Calculated properties

According to PBE+D4+U, Cs2LiInCl6 [Fm-3m, #225] has a computed Eg of 2.8 eV.
According to LDA+SOC, cubic NaTaO3 [Pm-3m, #221] (at 8 GPa) has a conduction-band effective mass of 0.37 m_0.
At the PBEsol level, InFeNP [Pmm2, #25] (-1.5% biaxial strain in the (001) plane) shows a unit-cell parameter a of 3.344 Å, a b-axis length of 3.517 Å, a cell parameter along the c axis of 5.072 Å, a ρ of 6.002 g/cm³, a mean nearest-neighbor separation of 1.992 Å and a shortest Fe–neighbor distance in the first coordination shell of 1.804 Å.
At the PBE level, VW [Cmmm, #65] (remark: without LO-TO splitting) shows a highest optical phonon frequency at Γ of 273 cm-1.
At the PBEsol level, LaBiFe2O6 [R3, #146] (spins ferromagnetic) (remark: doubtful) shows a V/N of 11 Å3/atom.
At the PBEsol level, Ge3Si3N8 [P-6, #174] (-3% uniaxial strain along [11-20]) shows a V/N of 11 Å3/atom.
At the r2SCAN level, Pt3NiGeSi3 [Pm, #6] (-0.8% biaxial strain in the (001) plane) shows a N(E) within ~0.2 eV of EF of 0.285 states/eV per atom.
At the PBEsol level, Fe3Ni5Zn2 [P4/mmm, #123] (+1.5% biaxial strain in the (001) plane) shows a N(E) within ~0.2 eV of EF of 0.635 states/eV per atom, a near-EF spin polarization of -41.31 % and a largest atomic spin magnetic moment of 2.720 μ_B.
According to PBEsol, β′-AgZn (+2% biaxial strain in the (001) plane) has a N(E) within ~0.2 eV of EF of 0.246 states/eV per atom and a mean carrier speed at the Fermi energy of 14.08 10⁵ m/s.
At the PBE level, AgPbAs [P42/mmc, #131] shows a N(E) within ~0.2 eV of EF of 0.259 states/eV per atom.
According to LDA, In3AlO6 [Cm, #8] (on the lattice of Ga3AlO6) has a hole eff. mass (directional harmonic avg.) of 1.601 m_0.
At the PET-OMAD-S (machine-learned potential) level, CuAu-ordered AlGaAs2 [P-4m2] shows a lowest optical-branch frequency at the BZ center (negative for an imaginary mode) of 78.48 cm-1.
According to r2SCAN+D3(BJ), Ag3Bi2SbS6 [P-3m1, #164] (at 6 GPa) has a computed Eg of 0.3 eV.
At the rev-vdW-DF2 level, Sn4STe7 [Pm, #6] shows a mean Sn-site bond distance (CN = 6) of 3.115 Å.
At the PBEsol0 level, cubic CsGeI3 [Pm-3m, #221] shows a computed minimum direct band gap of 1.522 eV. In experiments on CsGeI3 (R3m), the band gap is 1.51 eV (20 K, band-edge photoluminescence peak).
According to PBE, Co2FeIn [P4/mmm, #123] has a mean carrier speed at the Fermi energy of 4.741 10⁵ m/s and a largest atomic spin magnetic moment of 2.800 μ_B.
According to SevenNet-l3i5 (machine-learned potential), Ni4GeSi3 [P21, #4] has a V/N of 12 Å3/atom.
At the PBE+D3(BJ) level, w-BN [P63mc, #186] (-3% uniaxial strain along [11-20]) shows a computed Eg of 4.9 eV. Experiment gives unstrained BN (hexagonal (α-BN), P63/mmc) a band gap of 6.0 eV (approximate).
At the PBEsol level, Au3Cu3Sn5In [P3m1] shows a formation energy from the elements of -0.1 eV/atom.
According to PBE, a sheet of WMoSe4 has a mean nearest-neighbor separation of 2.543 Å, a thickness between the outermost atoms of 3.349 Å, a unit-cell parameter a of 3.319 Å, a b-axis length of 5.750 Å and a mean Se-site bond distance (CN = 3) of 2.544 Å.
At the GLLB-SC level, CdHg5S6 [P1, #1] shows a hole eff. mass (directional harmonic avg.) of 1.487 m_0.
According to HSE06@PBE, MgZnO2 [P3m1, #156] (+1.6% biaxial strain in the (0001) plane, other dimensions held) has a computed minimum direct band gap of 3.217 eV. In the lab, MgZnO2 (alloy, P63mc) shows a band gap of 4.5 eV (film).
According to PBEsol, Mg2Zn3O5 [R3m] (at 4.5 GPa) has a V/N of 11 Å3/atom.
According to PBEsol, 2H-ScCuO2 [P63/mmc, #194] (remark: without LO-TO splitting) has a highest optical phonon frequency at Γ of 740 cm-1.
At the PBE level, Co2GeSi [P21/c, #14] shows a ρ of 7.274 g/cm³, a mean nearest-neighbor separation of 2.298 Å, a unit-cell parameter a of 6.269 Å, a b-axis length of 6.006 Å, a cell parameter along the c axis of 5.301 Å and a β angle of the conventional unit cell of 90.04 deg.
At the PBE+D3(BJ) level, Mo3SnS5Se3 [P3m1, #156] shows a unit-cell parameter a of 3.307 Å, a cell parameter along the c axis of 24.37 Å, a ρ of 5.784 g/cm³ and a mean nearest-neighbor separation of 2.490 Å.
At the revPBE level, Cr5P4I4 [P3m1, #156] shows a N(E) within ~0.4 eV of EF of 0.303 states/eV per atom, a near-EF spin polarization of 36.70 % and a largest atomic spin magnetic moment of 2.768 μ_B.
According to PBEsol, MnZn [Pm-3m] (+2% biaxial strain in the (110) plane) has a ρ of 7.639 g/cm³, a mean nearest-neighbor separation of 2.545 Å, a shortest Zn–neighbor distance in the first coordination shell of 2.545 Å, a maximum distance from Zn to its first-shell neighbors of 2.597 Å and an out-of-plane strain normal to (110) of -1.121 %.
According to PBE, TaSiC2 [P3m1, #156] has a N(E) within ~0.2 eV of EF of 0.203 states/eV per atom.
At the PBEsol level, NaSbO2 [R-3m, #166] shows a ρ of 5.178 g/cm³, a mean nearest-neighbor separation of 2.386 Å, a unit-cell parameter a of 3.417 Å, a cell parameter along the c axis of 16.82 Å and a mean Sb-site bond distance (CN = 6) of 2.351 Å.
According to EAM (force field), NiMo [Pm-3m, #221] (remark: doubtful: the cell is unstable against strain in DFT) has a longitudinal acoustic velocity (polycrystalline average) of 5.645 km s⁻¹, a polycrystalline shear wave velocity of 2.999 km s⁻¹ and a Debye temperature ΘD from the average sound velocity of 416.4 K.
At the PET-OMat-S (machine-learned potential) level, GaAlAsSb [R3m] (+2% biaxial strain in the (0001) plane) shows a lowest optical-branch frequency at the BZ center (negative for an imaginary mode) of 53.71 cm-1.